Computed values

ZnCu₂Ni₂ (R3̄m, No. 166) by r2SCAN meta-GGA -> magnetic moment per atom 0.24 Bohr magnetons per atom
NbTaMn (P3m1, No. 156) by MACE-MPA-0 (machine-learned potential) -> bulk modulus B0 188 GPa
Y3NiLiCuAl3 (P-62c), +0.8% biaxial strain in the (0001) plane by r2SCAN meta-GGA -> lattice constant a 7.085 Å, unit-cell parameter c 8.104 Å, density ρ 4.496 g/cm^3, average nearest-neighbor distance ⟨dNN⟩ 2.728 Å, minimum first-shell distance around Cu 2.806 Å, distance from copper to the furthest atom in its first coordination sphere 2.957 Å
Ir₄Ti₃HfCa₂ (C222, No. 21) by OFR2 (remark: doubtful: it includes the strain energy of another functional's geometry) -> E_f -0.76 eV per atom
stannite copper cadmium tin selenide (I4̄2m, No. 121) by HSE06 hybrid DFT -> theoretical electronic band gap 0.63 eV [expt.: band gap = 0.96 eV]
Mg₇S₅Se₂ (R3̄m, No. 166) by GGA-PBEsol -> average volume per atom 18.2 Å³/atom
orthorhombic mercury oxide, (010) in-plane biaxial strain of -1.6% by HSE06+D3 -> theoretical electronic band gap 2.72 eV [expt.: unstrained HgO (Pnma): band gap = 2.2 eV (at an unstated temperature)]
Pb3HfTiMnO9 (P3m1) by MACE-MPA-0 (machine-learned potential) -> lowest Γ-point phonon frequency excluding acoustic modes (imaginary reported as negative) -51.47 cm^-1
SnMgS2 (I-42d) by PET-MAD-S 1.6 (machine-learned potential) (remark: without LO-TO splitting) -> highest optical phonon frequency at Γ 334 cm^-1
NiCuIr₄W₂ (P4/nmm, No. 129) by GGA-PBEsol -> average volume per atom 13.7 Å³/atom
C₂₁H₁₂OSe₂ (P2/c, No. 13) by MACE-MPA-0+D3(BJ) (machine-learned potential) (remark: doubtful: it relaxed to a cell whose proportions differ from the given one's by over 8%; without LO-TO splitting) -> highest optical phonon frequency at Γ 3144 cm^-1
SnLi₂MgS₄ (P4̄2m, No. 111) by SOGGA -> lowest Γ-point phonon frequency excluding acoustic modes (imaginary reported as negative) 95.19 cm^-1